Sr₂Ca₂Bi₂S [I4/mmm, No. 139], -4.5% uniaxial strain along [001] / AM05 / calculated band gap: 0.34 eV
Ca2In4S5O3 [Cm] / SOGGA / hole mass (harmonic mean over directions): 0.699 m_e
gallium antimonide / r2SCAN (remark: without LO-TO splitting) / top optical phonon: 224 cm-1; vs expt.: highest zone-centre phonon = 226 cm⁻¹ (by Raman scattering, on a bulk sample)
HfTi₂SnC₄ [P3m1, No. 156] / PBEsol+DMFT / largest lasting moment of a d shell in the paramagnet: 0.041 μB / largest instantaneous moment of a d shell: 1.479 μB
In₂SnGeTe₄ [P2/m, No. 10] / PBEsol (remark: without LO-TO splitting) / top optical phonon: 135 cm-1
Cd₃ZnTe₄ [Amm2, No. 38], -1.5% uniaxial strain along [100] / r2SCAN+rVV10+SOC / energy relative to the unstrained cell: 1.023 meV/atom / uniaxial stress, positive in tension: -0.666 GPa
AcLuO₃ [Cm, No. 8] / HSE06 (remark: doubtful: the cell's symmetry or starting geometry may have kept it from a lower structure) / energy of mixing from Ac2O3 and Lu2O3 in the P-3m1 structure: 92.20 meV/atom
W₂MoS₆ [Cm, No. 8] / MS-B86bl / calculated band gap: 1.13 eV
Hf₂ZnN [R3̄m, No. 166] / PBEsol / elastic constant C13: 102.7 GPa / elastic constant C33: 232.3 GPa / elastic constant C44: 92.39 GPa / Drude plasma energy (mean over directions): 4.216 eV / Drude plasma energy (in the basal plane): 4.471 eV / Drude plasma energy (along c): 3.653 eV
TaTi₂AlB [P4/mmm, No. 123] / PET-MAD-S 1.6 (machine-learned potential) / lowest optical phonon at the zone centre (negative if imaginary): 172.8 cm⁻¹
Sc₂PbHfO₆ [R3, No. 146] / DD-r2SCANH+SOC / calculated smallest direct gap: 4.655 eV
GeSb₂Se₂Te₂ [R3̄m, No. 166] / HSE06 / lowest optical phonon at the zone centre (negative if imaginary): -29.80 cm⁻¹
Zn₂HgAsI₃ [Pm, No. 6], +1.6% biaxial strain in the (010) plane / PBEsol / volume: 34.3 Å³/atom
Mg₂Hg₂Te₃Se [Fmm2, No. 42] / PET-MAD-S 1.6 (machine-learned potential) / shear modulus (Hill average): 13.40 GPa / Young's modulus (Hill average): 36.15 GPa / highest zone-centre vibration of the computed cell: 270.6 cm⁻¹ / energy of mixing from MgHgTe2 and MgHgSe2 in the P-4m2 structure: 6.865 meV/atom / Poisson's ratio (Hill average): 0.348 / longitudinal speed of sound in a polycrystal: 3.163 km/s
PbSn₄O₉ [C2, No. 5] / PBEsol / lowest optical phonon at the zone centre (negative if imaginary): 25.04 cm⁻¹ / mean electronic relative permittivity: 4.466 / long-wavelength refractive index (mean over directions): 2.113
Au₂AgIn [P4/mmm, No. 123] / PBEsol / bulk modulus: 114 GPa